Relaxed structures from a DFT study of interstitial Au in AlF3 (R-3c)

They can include metastable forms and reference structures, such as a clean host or a free molecule. Learned potentials proposed many of the starting structures, and made any amorphous part.

A periodic cell (Al16AuF48, charge -1), relaxed in r2SCAN with forces of up to 0.15 eV/Å left:
65
Lattice="-4.884 -8.4593 0 -9.768 0 0 -4.884 -2.8198 -8.323" pbc="T T T"
Al -17.101 -7.101 -8.313
Al -12.148 -7.068 -8.312
Al -9.589 -2.837 -8.268
F -8.74 -7.454 -7.27
F -13.603 -7.437 -7.295
F -11.71 -5.657 -7.295
F -13.556 -3.963 -7.327
F -8.644 -3.976 -7.284
F -6.21 -3.247 -7.322
F -16.068 -8.141 -7.21
F -11.187 -8.121 -7.23
F -6.849 -5.722 -7.246
F -11.019 -3.188 -7.236
F -9.484 -9.96 -7.072
F -13.979 -9.963 -7.037
Al -12.111 -4.207 -6.281
Al -7.21 -4.24 -6.267
Al -14.582 -8.484 -6.198
Al -9.744 -8.484 -6.187
F -13.154 -5.247 -5.277
F -10.641 -4.515 -5.28
F -15.594 -9.541 -5.161
F -8.271 -8.793 -5.166
F -15.011 -7.023 -5.224
F -10.093 -7.017 -5.242
F -8.232 -5.257 -5.197
F -5.813 -4.555 -5.198
F -12.558 -2.805 -5.226
F -7.608 -2.799 -5.234
F -13.177 -8.745 -5.083
F -10.742 -9.436 -5.047
Al -14.552 -5.596 -4.202
Al -9.688 -5.618 -4.207
Al -12.147 -1.422 -4.147
Al -7.298 -1.426 -4.104
F -8.529 -6.721 -3.254
F -13.452 -6.588 -3.302
F -11.182 -5.83 -3.347
F -8.736 -1.92 -3.174
F -6.764 -8.496 -3.099
F -6.146 -6.005 -3.084
F -9.265 -4.287 -3.066
F -4.394 -4.175 -3.147
F -11.174 -2.539 -3.112
F -6.272 -2.507 -3.079
F -3.818 -1.736 -3.115
F -11.808 -8.541 -2.971
Al -7.188 -7.083 -2.068
Al -9.752 -2.869 -2.052
Al -4.821 -2.809 -2.058
F -13.98 -8.334 -1.912
Al -12.53 -7.23 -1.93
Au -10.288 -6.645 -1.243
F -7.701 -5.634 -1.075
F -12.853 -5.528 -1.139
F -8.064 -8.264 -1.001
F -10.777 -3.974 -1.041
F -5.823 -3.91 -1.022
F -8.297 -3.192 -1.017
F -3.401 -3.105 -0.994
F -5.236 -1.407 -1.019
F -10.225 -1.582 -0.923
F -5.894 -7.244 -0.843
F -12.751 -7.76 -0.227
Al -14.505 -8.457 -0.077

A periodic cell (Al38AuF114, charge -1), relaxed in r2SCAN:
153
Lattice="0 0 -12.4844 7.326 9.8692 4.1615 12.21 -1.4099 -4.1615" pbc="T T T"
F 12.461 -0.097 -15.548
Al 12.281 1.444 -14.583
F 11.148 0.34 -13.566
F 6.303 0.341 -13.527
F 8.726 1.076 -13.507
F 16.144 5.346 -13.482
F 11.663 2.732 -13.268
F 13.431 1.037 -13.21
Al 4.89 0.009 -12.467
Al 9.788 0.014 -12.504
Al 12.214 4.211 -12.445
F 10.806 -1.064 -11.458
F 8.432 3.163 -11.501
F 18.054 8.049 -11.498
F 3.462 -0.342 -11.431
F 8.359 -0.343 -11.447
F 5.388 1.357 -11.385
F 10.199 1.398 -11.421
F 13.246 3.177 -11.396
F 15.692 3.875 -11.437
F 12.62 5.66 -11.434
F 15.644 7.372 -11.436
F 6.135 3.901 -11.263
F 10.805 3.963 -11.341
Al 4.948 2.833 -10.415
Al 9.791 2.824 -10.4
Al 14.672 2.813 -10.392
Al 17.083 7.04 -10.405
Al 12.216 7.064 -10.4
F 3.776 1.842 -9.454
F 2.019 0.011 -9.36
F 6.913 -0.004 -9.372
F 11.776 -0.021 -9.359
F 13.654 1.724 -9.372
F 8.743 1.763 -9.379
F 11.198 2.455 -9.361
F 4.474 4.248 -9.384
F 14.243 4.231 -9.369
F 6.345 5.975 -9.36
F 11.193 6.007 -9.367
F 16.082 5.976 -9.377
F 8.763 6.719 -9.354
F 13.664 6.735 -9.39
F 11.79 8.471 -9.358
F 16.664 8.45 -9.363
F 6.278 2.448 -9.283
F 9.33 4.226 -9.345
Al 2.436 1.429 -8.309
Al 7.344 1.394 -8.315
Al 12.217 1.386 -8.333
Al 4.906 5.631 -8.321
Al 9.768 5.646 -8.323
Al 14.649 5.649 -8.338
F 13.177 5.348 -7.372
F 8.354 0.293 -7.324
F 13.225 0.314 -7.298
F 3.516 0.365 -7.337
F 10.781 1.049 -7.294
F 2.922 2.816 -7.251
F 7.77 2.804 -7.279
F 12.624 2.815 -7.349
F 5.91 4.546 -7.298
F 10.799 4.602 -7.316
F 15.69 4.602 -7.333
F 8.34 5.299 -7.273
F 10.181 7.059 -7.277
F 15.086 7.054 -7.294
F 8.327 8.781 -7.293
F 13.235 8.78 -7.3
F 1.102 1.001 -7.17
F 5.937 1.061 -7.25
F 5.326 7.015 -7.25
Al 9.77 -0.02 -6.258
Al 12.24 4.217 -6.291
Al 14.671 8.464 -6.259
Al 4.895 0.01 -6.241
Al 7.324 4.218 -6.246
Al 9.754 8.472 -6.244
F 13.787 3.938 -5.477
F 11.056 3.133 -5.398
F 9.268 1.379 -5.255
F 14.229 1.446 -5.275
F 11.188 -0.352 -5.222
F 6.315 -0.347 -5.196
F 4.462 1.412 -5.203
F 6.299 3.149 -5.215
F 3.88 3.9 -5.176
F 8.714 3.867 -5.2
F 6.9 5.637 -5.204
F 11.834 5.638 -5.218
F 16.675 5.654 -5.215
F 8.749 7.398 -5.202
F 13.646 7.41 -5.227
F 18.527 7.371 -5.212
F 6.308 8.124 -5.198
F 11.186 8.112 -5.199
F 16.092 8.117 -5.202
Al 9.732 2.755 -4.191
Al 17.106 7.038 -4.165
Al 7.315 7.054 -4.167
Al 12.232 7.068 -4.182
Al 4.886 2.82 -4.15
Al 14.667 2.765 -4.087
F 8.263 2.466 -3.157
Au 12.523 3.638 -3.188
F 10.009 4.224 -3.152
F 2.877 0.002 -3.099
F 7.742 -0.01 -3.111
F 10.61 1.617 -3.137
F 5.873 1.735 -3.11
F 3.459 2.465 -3.127
F 5.332 4.231 -3.126
F 15.271 4.258 -3.09
F 8.333 6.026 -3.109
F 13.328 6.109 -3.119
F 5.904 6.704 -3.11
F 10.822 6.662 -3.126
F 15.716 6.735 -3.087
F 17.547 8.447 -3.134
F 7.745 8.455 -3.121
F 12.622 8.48 -3.136
F 14.054 1.533 -2.843
Al 2.44 1.422 -2.065
Al 7.314 1.411 -2.074
Al 4.869 5.637 -2.083
Al 9.759 5.646 -2.082
Al 14.72 5.629 -2.056
Al 7.328 9.852 -2.071
F 3.824 4.614 -1.131
F 8.747 4.589 -1.056
F 11.189 8.819 -1.053
F 1.417 0.359 -1.021
F 3.867 1.072 -1.012
F 6.894 2.824 -1.021
F 6.288 5.282 -0.999
F 11.192 5.263 -1.041
F 9.377 7.056 -1.038
F 14.26 7.06 -1.038
F 16.086 8.787 -1.046
F 8.739 9.502 -0.997
F 13.722 4.642 -0.901
Al 7.363 4.238 0.007
Al 19.506 8.444 -0.004
Al 9.778 8.468 0.016
Al 14.659 8.458 0.006
F 3.94 3.282 0.728
F 7.826 5.673 1.016
F 5.922 7.371 1.022
F 10.787 7.401 1.04
F 13.211 8.134 1.031
F 8.355 8.129 1.06
Al 7.343 7.042 2.073
F 6.905 8.452 3.101

A periodic cell (Al38AuF114, charge -1), relaxed in r2SCAN with forces of up to 0.14 eV/Å left:
153
Lattice="0 0 -12.4844 7.326 9.8692 4.1615 12.21 -1.4099 -4.1615" pbc="T T T"
F 12.642 0.015 -15.609
Al 12.244 1.435 -14.563
F 11.163 0.377 -13.562
F 6.334 0.291 -13.519
F 13.617 1.008 -13.459
F 8.733 1.073 -13.471
F 11.777 2.827 -13.505
F 16.052 5.486 -13.271
Al 0.01 0.008 -12.471
Al 4.907 -0.031 -12.453
Al 9.767 0.007 -12.475
Al 12.201 4.24 -12.477
F 13.224 3.16 -11.46
F 10.79 -1.052 -11.444
F 3.465 -0.339 -11.414
F 8.331 -0.34 -11.436
F 5.433 1.302 -11.374
F 10.188 1.411 -11.437
F 3.533 2.862 -11.394
F 8.345 3.166 -11.447
F 5.914 3.83 -11.378
F 10.782 3.889 -11.421
F 15.677 3.871 -11.389
F 12.622 5.653 -11.441
F 15.669 7.419 -11.432
F 18.112 8.13 -11.428
Al 9.763 2.816 -10.391
Al 14.627 2.808 -10.393
Al 12.205 7.065 -10.412
Al 17.096 7.063 -10.389
Al 4.885 2.711 -10.347
F 8.755 1.744 -9.35
F 13.613 1.709 -9.405
F 11.179 2.449 -9.368
F 9.323 4.224 -9.362
F 14.199 4.241 -9.397
F 6.226 6.006 -9.4
F 11.142 6.017 -9.433
F 16.058 6.008 -9.385
F 13.647 6.74 -9.401
F 16.668 8.478 -9.357
F 2.02 -0.028 -9.325
F 6.912 -0.013 -9.342
F 11.778 -0.017 -9.319
F 3.93 1.645 -9.25
F 6.343 2.456 -9.322
F 8.687 6.67 -9.321
F 11.778 8.436 -9.338
F 4.506 4.139 -9.225
Al 2.445 1.381 -8.282
Al 7.337 1.397 -8.289
Al 12.216 1.417 -8.308
Al 9.78 5.633 -8.319
Al 4.86 5.661 -8.276
Al 14.616 5.655 -8.341
F 12.679 2.898 -7.433
F 10.903 4.642 -7.416
F 15.686 4.588 -7.388
F 13.172 5.362 -7.367
F 8.357 0.338 -7.267
F 13.249 0.369 -7.251
F 5.895 1.049 -7.261
F 2.865 2.807 -7.265
F 5.939 4.611 -7.308
F 10.17 7.07 -7.296
F 15.083 7.051 -7.285
F 13.219 8.731 -7.277
F 8.336 8.816 -7.261
F 3.426 0.3 -7.227
F 1.013 1.056 -7.237
F 10.804 1.11 -7.229
F 7.758 2.807 -7.236
F 8.413 5.242 -7.196
F 5.36 7.047 -7.212
Al 4.882 -0.016 -6.223
Al 9.785 0.013 -6.218
Al 7.283 4.233 -6.215
Al 12.245 4.179 -6.199
Al 14.652 8.448 -6.237
Al 9.769 8.455 -6.229
Al 19.526 8.457 -6.219
F 10.647 3.454 -5.498
F 13.958 4.436 -5.361
F 6.182 3.133 -5.305
F 16.679 5.691 -5.272
F 6.32 -0.306 -5.179
F 11.209 -0.339 -5.182
F 4.426 1.372 -5.175
F 3.804 3.867 -5.154
F 11.788 5.621 -5.175
F 6.836 5.69 -5.229
F 8.74 7.386 -5.201
F 13.651 7.393 -5.183
F 18.518 7.395 -5.193
F 11.196 8.094 -5.194
F 6.306 8.171 -5.158
F 16.099 8.154 -5.217
F 9.306 1.384 -5.148
F 12.643 2.699 -5.095
F 8.442 3.876 -4.949
Al 14.319 2.885 -4.461
Al 4.864 2.804 -4.16
Al 9.703 2.851 -4.161
Al 12.219 7.029 -4.156
Al 7.306 7.057 -4.159
Al 17.064 7.085 -4.159
F 10.878 1.851 -3.205
F 5.358 4.236 -3.192
F 2.869 -0.034 -3.133
F 7.768 0.01 -3.098
F 5.926 1.756 -3.134
F 3.475 2.426 -3.108
Au 15.912 4.053 -3.087
F 10.18 4.24 -3.104
F 8.325 5.989 -3.131
F 13.224 6.001 -3.088
F 5.906 6.702 -3.1
F 10.778 6.71 -3.103
F 15.645 6.937 -3.054
F 7.744 8.458 -3.101
F 12.628 8.457 -3.114
F 17.561 8.508 -3.134
F 8.387 2.445 -3.009
F 13.39 2.49 -2.918
Al 2.481 1.344 -2.07
Al 4.834 5.62 -2.128
Al 9.745 5.64 -2.084
Al 7.316 1.397 -2.046
Al 14.659 5.739 -2.023
F 3.772 4.422 -1.33
F 1.438 0.27 -1.055
F 3.937 0.98 -1.066
F 6.867 2.795 -1.007
F 8.695 4.587 -1.048
F 13.613 4.642 -1.009
F 6.211 5.249 -1.001
F 11.149 5.296 -1.011
F 9.313 7.046 -1.044
F 14.163 7.119 -1.006
F 11.205 8.76 -1.037
F 16.09 8.8 -1.029
F 8.749 9.518 -1.019
F 2.175 2.637 -0.941
Al 7.291 4.213 0.013
Al 9.762 8.439 -0.008
Al 14.656 8.493 0.024
F 7.691 5.644 1.041
F 5.883 7.441 1.04
F 10.779 7.386 1.017
F 8.345 8.097 1.063
F 13.21 8.163 1.055
Al 7.299 7.059 2.093
F 6.891 8.461 3.141

A periodic cell (Al16AuF48, charge +3, atomic moments summing to 2 μB), relaxed in r2SCAN with forces of up to 0.18 eV/Å left:
65
Lattice="-4.884 -8.4593 0 -9.768 0 0 -4.884 -2.8198 -8.323" pbc="T T T"
Al -19.516 -11.257 -8.313
Al -14.7 -11.231 -8.276
Al -17.073 -7.091 -8.322
Al -12.213 -7.017 -8.221
F -13.683 -7.397 -7.352
F -14.147 -9.872 -7.291
F -9.317 -9.872 -7.289
F -16.108 -8.209 -7.339
F -11.207 -8.147 -7.316
F -8.762 -7.37 -7.293
F -6.873 -5.669 -7.302
F -11.758 -5.608 -7.274
F -13.651 -3.914 -7.293
F -11.236 -3.072 -7.26
F -6.332 -3.138 -7.276
F -8.814 -3.886 -7.243
Al -7.346 -4.256 -6.366
Al -14.694 -8.505 -6.315
Al -9.746 -8.483 -6.27
Al -12.194 -4.185 -6.263
F -13.248 -8.733 -5.261
F -15.105 -7.083 -5.315
F -15.648 -9.57 -5.229
F -10.793 -9.541 -5.206
F -8.339 -8.799 -5.19
F -10.242 -7.09 -5.242
F -13.16 -5.306 -5.213
F -8.316 -5.301 -5.18
F -5.911 -4.637 -5.211
F -10.75 -4.545 -5.204
F -12.686 -2.849 -5.19
F -7.648 -2.888 -5.069
Al -14.541 -5.788 -4.316
Al -12.257 -9.682 -4.214
Al -9.842 -5.732 -4.236
Al -12.202 -1.449 -4.215
F -6.359 -6.209 -3.288
F -11.782 -8.358 -3.159
F -11.187 -2.546 -3.161
F -6.901 -8.571 -3.095
F -13.654 -6.686 -3.128
F -8.754 -6.707 -3.12
F -11.195 -5.918 -3.112
F -9.217 -4.227 -3.137
Au -7.087 -4.244 -3.134
F -4.836 -4.237 -3.124
F -3.883 -1.786 -3.133
F -8.754 -1.741 -3.137
F -6.368 -2.27 -2.977
Al -7.369 -7.239 -2.052
Al -12.204 -7.011 -2.047
Al -9.838 -2.725 -2.031
Al -4.769 -2.678 -1.939
F -7.631 -5.558 -1.207
F -13.222 -8.117 -1.066
F -12.686 -5.601 -1.08
F -10.739 -3.91 -1.054
F -8.305 -3.157 -1.091
F -8.369 -8.177 -1.005
F -5.914 -7.377 -1.048
F -10.769 -7.338 -1.03
F -5.893 -3.809 -1.029
F -3.379 -3.143 -1.045
F -10.237 -1.369 -1.022
F -5.34 -1.364 -0.969

A periodic cell (Al38AuF114, charge +3, atomic moments summing to 2 μB), relaxed in r2SCAN with forces of up to 0.13 eV/Å left:
153
Lattice="0 0 -12.4844 7.326 9.8692 4.1615 12.21 -1.4099 -4.1615" pbc="T T T"
F 12.612 0.018 -15.615
Al 12.177 1.287 -14.47
F 11.816 2.836 -13.601
F 6.296 0.301 -13.479
F 11.15 0.296 -13.5
F 8.738 1.063 -13.501
F 13.643 1.062 -13.514
F 16.146 5.28 -13.5
Al 4.86 -0.005 -12.453
Al 9.717 -0.031 -12.444
Al 12.209 4.23 -12.443
F 13.246 3.17 -11.471
F 10.773 3.862 -11.471
F 12.609 5.658 -11.47
F 18.088 8.155 -11.458
F 10.76 -1.099 -11.44
F 3.408 -0.322 -11.45
F 8.294 -0.328 -11.419
F 5.319 1.387 -11.397
F 10.182 1.391 -11.437
F 3.482 3.098 -11.379
F 8.326 3.154 -11.436
F 5.873 3.887 -11.419
F 15.681 3.894 -11.438
F 15.666 7.385 -11.446
Al 9.751 2.799 -10.399
Al 14.678 2.817 -10.399
Al 12.199 7.075 -10.399
Al 17.111 7.061 -10.418
Al 4.943 2.785 -10.329
F 2.002 0.011 -9.366
F 11.755 -0.034 -9.377
F 13.634 1.745 -9.386
F 11.2 2.479 -9.356
F 9.344 4.24 -9.387
F 14.231 4.232 -9.356
F 6.34 5.967 -9.352
F 11.197 5.981 -9.356
F 16.13 5.969 -9.375
F 13.65 6.708 -9.386
F 8.743 6.758 -9.377
F 16.648 8.446 -9.352
F 6.876 -0.025 -9.322
F 3.894 1.729 -9.323
F 8.766 1.731 -9.343
F 6.361 2.484 -9.317
F 4.48 4.217 -9.34
F 11.768 8.464 -9.345
Al 12.205 1.346 -8.374
Al 9.713 5.677 -8.375
Al 14.709 5.668 -8.374
Al 2.458 1.393 -8.29
Al 7.343 1.393 -8.292
Al 4.936 5.612 -8.283
F 3.466 0.324 -7.256
F 8.343 0.294 -7.288
F 13.232 0.35 -7.282
F 1.004 1.069 -7.284
F 10.789 1.066 -7.277
F 2.873 2.815 -7.273
F 12.678 2.783 -7.312
F 5.904 4.528 -7.257
F 10.72 4.547 -7.313
F 15.66 4.582 -7.277
F 8.338 5.285 -7.283
F 13.227 5.36 -7.312
F 5.339 7.048 -7.278
F 10.18 7.043 -7.278
F 15.057 7.055 -7.281
F 8.292 8.799 -7.308
F 5.908 1.093 -7.236
F 7.795 2.794 -7.237
F 13.174 8.773 -7.237
Al 12.208 4.23 -6.534
Al 9.774 -0.066 -6.284
Al 9.707 8.487 -6.283
Al 4.886 0.07 -6.168
Al 7.327 4.216 -6.238
Al 14.637 8.466 -6.238
F 6.326 -0.311 -5.162
F 11.191 -0.32 -5.213
F 4.437 1.448 -5.156
F 9.308 1.351 -5.228
F 14.225 1.462 -5.183
F 6.352 3.15 -5.161
F 11.231 3.142 -5.204
F 3.886 3.908 -5.182
F 8.805 3.87 -5.183
F 13.64 3.928 -5.203
F 6.945 5.63 -5.193
F 11.752 5.62 -5.202
F 16.66 5.624 -5.214
F 18.534 7.35 -5.23
F 8.778 7.388 -5.213
F 13.599 7.36 -5.182
F 6.347 8.148 -5.23
F 16.053 8.09 -5.193
F 11.167 8.181 -5.228
Al 9.574 2.668 -4.158
Al 14.88 2.728 -4.157
Al 17.112 7.031 -4.195
Al 7.333 7.076 -4.195
Al 12.175 7.292 -4.155
Al 4.89 2.845 -4.13
Au 12.21 4.231 -3.631
F 10.809 1.813 -3.151
F 2.895 0.031 -3.096
F 7.755 0.02 -3.095
F 5.868 1.751 -3.074
F 3.451 2.535 -3.076
F 8.269 2.486 -3.057
F 13.27 2.463 -3.088
F 10.15 4.195 -3.089
F 15.004 4.224 -3.149
F 5.342 4.26 -3.126
F 8.362 5.987 -3.131
F 13.208 6.03 -3.089
F 5.916 6.749 -3.145
F 10.816 6.655 -3.148
F 15.656 6.684 -3.131
F 17.538 8.422 -3.146
F 7.786 8.456 -3.134
F 12.67 8.516 -3.056
Al 2.454 1.42 -2.077
Al 4.937 5.68 -2.122
Al 7.327 9.849 -2.095
Al 7.266 1.378 -2.007
Al 9.678 5.731 -1.985
Al 14.774 5.673 -1.985
F 3.944 4.568 -1.066
F 13.614 4.586 -1.115
F 11.199 5.269 -1.116
F 1.42 0.382 -1.032
F 3.864 1.108 -0.999
F 6.876 2.815 -1.001
F 8.749 4.574 -1.03
F 6.334 5.312 -1.043
F 9.333 7.116 -1.016
F 14.237 7.056 -1.031
F 11.204 8.821 -1.016
F 16.085 8.777 -1.043
F 8.758 9.559 -1.03
Al 7.302 4.226 0.033
Al 9.766 8.52 0.04
Al 14.66 8.483 0.033
Al 19.509 8.453 -0.034
F 7.749 5.646 1.039
F 5.871 7.359 1.026
F 10.765 7.406 1.047
F 13.22 8.131 1.049
F 8.32 8.152 1.043
Al 7.307 7.06 2.065
F 6.864 8.474 3.092

A periodic cell (Al38AuF114, charge +1), relaxed in r2SCAN:
153
Lattice="0 0 -12.4844 7.326 9.8692 4.1615 12.21 -1.4099 -4.1615" pbc="T T T"
F 12.6 -0.061 -15.591
Al 12.21 1.306 -14.529
F 6.309 0.326 -13.508
F 11.174 0.31 -13.517
F 13.637 1.041 -13.498
F 8.757 1.074 -13.526
F 11.844 2.787 -13.505
F 16.122 5.293 -13.517
Al 4.873 0.001 -12.472
Al 9.743 -0.009 -12.472
Al 12.21 4.231 -12.423
F 10.186 1.411 -11.452
F 3.513 3.153 -11.458
F 15.663 3.887 -11.453
F 18.079 8.116 -11.468
F 10.767 -1.07 -11.44
F 3.429 -0.329 -11.448
F 8.317 -0.322 -11.442
F 5.316 1.4 -11.427
F 8.334 3.155 -11.439
F 13.237 3.164 -11.438
F 5.895 3.895 -11.427
F 10.773 3.874 -11.438
F 12.62 5.652 -11.437
F 15.655 7.383 -11.442
Al 4.909 2.807 -10.38
Al 9.756 2.807 -10.393
Al 14.669 2.817 -10.393
Al 12.204 7.066 -10.393
Al 17.087 7.052 -10.413
F 2.007 0.002 -9.365
F 6.9 -0.002 -9.355
F 11.78 -0.007 -9.368
F 3.874 1.748 -9.355
F 8.761 1.735 -9.353
F 13.642 1.754 -9.363
F 11.199 2.475 -9.364
F 4.458 4.229 -9.365
F 9.348 4.228 -9.363
F 14.236 4.233 -9.365
F 6.325 5.967 -9.363
F 11.195 5.984 -9.364
F 16.094 5.977 -9.367
F 8.755 6.721 -9.367
F 13.639 6.71 -9.363
F 11.773 8.464 -9.354
F 16.657 8.459 -9.364
F 6.33 2.482 -9.347
Al 2.452 1.398 -8.305
Al 7.33 1.401 -8.31
Al 12.208 1.395 -8.334
Al 4.904 5.624 -8.311
Al 9.755 5.649 -8.333
Al 14.666 5.647 -8.334
F 3.447 0.339 -7.265
F 8.338 0.315 -7.287
F 13.225 0.338 -7.288
F 1.008 1.079 -7.279
F 5.897 1.085 -7.266
F 10.78 1.068 -7.278
F 2.868 2.821 -7.278
F 7.758 2.809 -7.275
F 12.621 2.808 -7.288
F 5.888 4.544 -7.281
F 10.774 4.584 -7.289
F 15.664 4.574 -7.278
F 8.332 5.296 -7.287
F 13.236 5.297 -7.288
F 5.311 7.04 -7.277
F 10.185 7.049 -7.278
F 15.072 7.055 -7.287
F 8.31 8.775 -7.302
F 13.205 8.796 -7.275
Al 0.005 0.004 -6.251
Al 9.774 -0.031 -6.264
Al 7.314 4.228 -6.251
Al 12.21 4.23 -6.302
Al 9.737 8.47 -6.263
Al 14.656 8.471 -6.252
Al 4.882 0.029 -6.218
F 6.317 -0.337 -5.194
F 11.197 -0.336 -5.205
F 4.452 1.422 -5.185
F 9.334 1.371 -5.215
F 14.256 1.404 -5.228
F 6.319 3.157 -5.193
F 11.144 3.19 -5.221
F 13.643 3.829 -5.221
F 3.885 3.901 -5.192
F 8.738 3.871 -5.226
F 6.911 5.647 -5.209
F 16.67 5.637 -5.205
F 11.841 5.673 -5.222
F 8.761 7.389 -5.205
F 13.634 7.416 -5.226
F 18.548 7.371 -5.224
F 6.32 8.148 -5.224
F 16.086 8.11 -5.208
F 11.171 8.151 -5.214
Al 9.679 2.763 -4.198
Al 14.745 2.772 -4.198
Al 17.128 7.047 -4.187
Al 7.311 7.08 -4.188
Al 12.205 7.155 -4.198
Al 4.889 2.829 -4.149
F 2.888 0.008 -3.119
F 7.751 -0.004 -3.104
F 5.879 1.745 -3.104
F 10.809 1.803 -3.121
F 13.348 2.258 -3.121
F 8.299 2.43 -3.135
F 3.456 2.495 -3.114
F 5.326 4.244 -3.125
F 9.931 4.229 -3.121
Au 12.209 4.23 -3.12
F 15.012 4.231 -3.121
F 8.298 6.037 -3.107
F 13.348 6.202 -3.122
F 5.886 6.744 -3.141
F 10.808 6.656 -3.121
F 15.731 6.713 -3.108
F 7.757 8.482 -3.144
F 12.606 8.516 -3.134
F 17.55 8.45 -3.141
Al 2.449 1.401 -2.09
Al 7.301 1.395 -2.057
Al 4.908 5.661 -2.102
Al 9.676 5.692 -2.045
Al 14.743 5.693 -2.046
F 3.914 4.58 -1.053
F 1.421 0.344 -1.047
F 3.873 1.075 -1.031
F 6.901 2.82 -1.032
F 8.733 4.589 -1.013
F 13.643 4.636 -1.021
F 6.322 5.31 -1.042
F 11.142 5.269 -1.02
F 9.333 7.087 -1.033
F 14.258 7.062 -1.015
F 11.203 8.797 -1.041
F 16.089 8.788 -1.043
F 8.764 9.544 -1.041
Al 7.309 4.227 0.018
Al 9.772 8.485 0.012
Al 14.658 8.475 0.017
F 7.756 5.637 1.044
F 5.909 7.37 1.017
F 10.78 7.392 1.032
F 8.341 8.129 1.045
F 13.217 8.123 1.045
Al 7.327 7.043 2.072
F 6.877 8.45 3.099
Al 7.306 9.842 4.136

A periodic cell (Al38AuF114, atomic moments summing to 0.7 μB), relaxed in r2SCAN:
153
Lattice="0 0 -12.4844 7.326 9.8692 4.1615 12.21 -1.4099 -4.1615" pbc="T T T"
F 12.574 -0.097 -15.55
Al 12.201 1.338 -14.536
F 6.307 0.333 -13.517
F 11.174 0.3 -13.516
F 13.618 1.031 -13.476
F 8.749 1.066 -13.523
F 16.134 5.296 -13.517
F 11.814 2.737 -13.418
Al 4.877 0.001 -12.476
Al 9.75 -0.007 -12.475
Al 12.211 4.23 -12.44
F 3.434 -0.329 -11.452
F 18.073 8.091 -11.474
F 10.763 -1.066 -11.429
F 8.325 -0.328 -11.44
F 5.331 1.392 -11.428
F 10.181 1.405 -11.444
F 8.338 3.151 -11.439
F 13.23 3.169 -11.41
F 5.923 3.892 -11.421
F 10.784 3.879 -11.409
F 15.673 3.883 -11.445
F 12.623 5.641 -11.409
F 15.653 7.38 -11.427
Al 12.214 -1.397 -10.406
Al 4.912 2.808 -10.393
Al 9.762 2.811 -10.393
Al 14.666 2.818 -10.394
Al 17.084 7.045 -10.406
Al 12.208 7.061 -10.394
F 2.009 0.001 -9.363
F 6.908 0.005 -9.364
F 11.779 -0.001 -9.363
F 8.762 1.741 -9.354
F 13.648 1.745 -9.361
F 3.869 1.754 -9.366
F 6.329 2.475 -9.355
F 11.195 2.467 -9.361
F 4.473 4.223 -9.362
F 9.341 4.229 -9.361
F 14.248 4.232 -9.363
F 6.336 5.971 -9.353
F 11.194 5.992 -9.361
F 16.093 5.971 -9.363
F 8.764 6.721 -9.363
F 13.647 6.717 -9.362
F 16.658 8.449 -9.353
F 11.78 8.462 -9.355
Al 2.445 1.405 -8.31
Al 7.331 1.402 -8.314
Al 12.211 1.4 -8.328
Al 4.903 5.626 -8.314
Al 9.761 5.646 -8.328
Al 14.664 5.644 -8.328
F 8.339 0.317 -7.29
F 13.225 0.331 -7.29
F 3.438 0.363 -7.259
F 1.011 1.085 -7.265
F 5.899 1.099 -7.267
F 10.781 1.063 -7.281
F 2.873 2.824 -7.278
F 7.748 2.817 -7.292
F 12.624 2.818 -7.312
F 5.892 4.552 -7.279
F 10.783 4.579 -7.312
F 15.671 4.575 -7.281
F 8.329 5.302 -7.29
F 13.229 5.293 -7.313
F 5.312 7.032 -7.267
F 10.184 7.053 -7.28
F 15.082 7.057 -7.29
F 8.319 8.763 -7.302
F 13.22 8.801 -7.292
Al 9.774 -0.026 -6.256
Al 7.318 4.228 -6.251
Al 12.212 4.23 -6.283
Al 9.745 8.469 -6.257
Al 14.657 8.469 -6.252
Al 4.882 0.029 -6.232
F 14.282 1.411 -5.253
F 11.117 3.14 -5.308
F 8.735 3.847 -5.253
F 13.703 3.828 -5.307
F 11.816 5.723 -5.307
F 13.621 7.432 -5.251
F 6.318 -0.348 -5.205
F 11.201 -0.346 -5.205
F 4.463 1.422 -5.193
F 9.327 1.367 -5.216
F 6.312 3.159 -5.202
F 3.883 3.897 -5.193
F 6.916 5.644 -5.198
F 16.681 5.644 -5.207
F 8.754 7.393 -5.205
F 18.546 7.383 -5.216
F 6.316 8.139 -5.217
F 16.084 8.11 -5.198
F 11.175 8.159 -5.215
Al 4.891 2.828 -4.153
Al 9.71 2.774 -4.193
Al 14.723 2.791 -4.193
Al 17.13 7.048 -4.173
Al 7.313 7.08 -4.174
Al 12.203 7.124 -4.193
F 8.281 2.388 -3.176
F 12.582 8.554 -3.176
F 2.882 0.005 -3.117
F 7.737 -0.025 -3.097
F 5.869 1.738 -3.105
F 10.774 1.743 -3.121
F 13.42 2.132 -3.125
F 3.456 2.481 -3.132
F 5.326 4.242 -3.127
F 9.791 4.231 -3.124
Au 12.211 4.228 -3.119
F 15.083 4.228 -3.12
F 8.283 6.08 -3.066
F 13.421 6.324 -3.122
F 5.875 6.744 -3.141
F 10.777 6.717 -3.122
F 15.777 6.707 -3.067
F 7.741 8.503 -3.15
F 17.558 8.461 -3.141
Al 2.45 1.403 -2.09
Al 7.304 1.393 -2.07
Al 4.906 5.657 -2.095
Al 9.712 5.684 -2.051
Al 14.721 5.667 -2.051
F 3.923 4.575 -1.053
F 1.426 0.348 -1.036
F 3.879 1.067 -1.04
F 6.912 2.824 -1.044
F 8.738 4.611 -0.991
F 6.326 5.312 -1.04
F 14.279 7.047 -0.991
F 9.328 7.094 -1.032
F 11.204 8.81 -1.038
F 16.092 8.787 -1.04
F 8.759 9.549 -1.031
F 13.703 4.632 -0.933
F 11.118 5.32 -0.933
Al 7.323 4.231 0.014
Al 9.774 8.481 0.009
Al 14.658 8.463 0.013
F 3.561 3.157 0.986
F 5.937 7.375 1.012
F 10.782 7.401 1.04
F 13.215 8.123 1.044
F 7.762 5.633 1.058
F 8.35 8.132 1.055
Al 7.338 7.042 2.078
F 6.892 8.449 3.106
Al 7.309 9.841 4.15
